crystal; symmetry; system; theory; remark; mean atomic volume [Å^3/atom]; measured
MgCuAl; Imma; under 20 GPa pressure; hybrid DFT (HSE06); -; 13; -
ordered Ta0.5Nb0.5W; F-43m; -; PET-OMAD-S (machine-learned potential); -; 17; -
TaNi; P4/nmm; (001) biaxial strain, ε = +1.5%; r2SCAN+SOC; -; 14; -
LaAl3; Pm-3m; -; hybrid DFT (HSE06); -; 22; -
zinc-blende ZnO; -; +2.4% [001] uniaxial strain; DFT (LDA); -; 11; unstrained ZnO (P63mc): volume = 11.90 Å³/atom (298 K, diffraction)
ordered HfTe0.5Se0.5; Imma; -; HSE06+D3(BJ); doubtful: it relaxed to a cell whose proportions differ from the given one's by over 8%; 21; -
Ca2AuN; R3m; -; DFT (LDA); -; 19; Ca2AuN (Cmcm): volume = 19.89 Å³/atom (diffraction)
FeIr3; R-3m; -; DFT (r2SCAN); -; 14; -
YAl2; P6/mmm; -; DFT (r2SCAN); -; 21; -
CrCo2; P63/mmc; -; SG4; -; 10; -
In2GaP2Sb; I-4m2; under 2 GPa pressure; DFT (r2SCAN); -; 26; -
cubic perovskite CaSnO3; -; -; r2SCAN+D3(BJ)-ATM; -; 13; volume = 10.97 Å³/atom (diffraction)